{"formula": "rutile SnO2", "case": "uniaxial strain ∥ [001]: +0.5%", "xc": "DFT-PBEsol", "volume [Å³/atom]": 12, "observed": "unstrained SnO2 (P42/mnm): volume 11.97 Å³/atom (diffraction)"}
{"formula": "tetragonal CsAuCl3 perovskite", "xc": "r2SCAN+D4", "electron effective mass [m_e]": 0.18}